Compound & Symmetry & System & Theory & Remark & Result & measured \\
\hline
Na-Zn-Sn compound Na$_{6}$ZnSn$_{2}$ & C2/m & +1.2% biaxial strain in the (010) plane & PET-OMat-S (machine-learned potential) & - & strain energy per atom 0.834 meV/atom; mean in-plane stress σ$_{∥}$ (positive = tensile) 0.391 GPa & - \\
Mo-Pt compound MoPt & P$\bar{6}$m2 & - & r²SCAN & - & mean density of states in a window of roughly ±0.2 eV centred on E$_{F}$ 0.712 states/eV per atom; average Fermi velocity 5.979 10⁵ m/s & - \\
indium mononitride & - & - & PBE & - & C44 45.91 GPa; VRH Poisson's ratio 0.311; empirical-model Hv 7.855 GPa; longitudinal sound velocity v$_{l}$ (polycrystalline) 5.377 km/s; aggregate shear-wave velocity V$_{S}$ 2.817 km/s; Θ$_{D}$ (elastic) 369.8 K & Vickers hardness 11.2 GPa, Debye temperature 660 K (298 K); InN (P63mc): C44 55 GPa (film, grazing-incidence inelastic x-ray scattering) \\
SrNbAsO$_{6}$ & P312 & - & PBE & - & isotropic shear modulus μ (Hill approximation) 43.05 GPa; VRH Young's modulus 112.6 GPa; C11 219.7 GPa; C12 113.5 GPa; C13 48.72 GPa & - \\
KLi2AuO2 & I4mm & - & PBEsol & - & effective mass of electrons 1.16 m₀ & - \\
MnTiCl6 & - & sheet, +2.4% biaxial strain in its plane & PBE & - & calculated band gap 0.8 eV & - \\
silver antimonide Ag$_{3}$Sb & Pmm2 & +2% biaxial strain in the (100) plane & PBE & doubtful & average Fermi velocity 8.086 10⁵ m/s; strain energy per atom 4.934 meV/atom & - \\
monoclinic Li$_{2}$MnS$_{2}$O$_{8}$ & - & - & r²SCAN & - & calculated gap between occupied and unoccupied bands at the sampled k-points (may overestimate the band gap, reported as 0 below 0.1 eV) 4.26 eV & - \\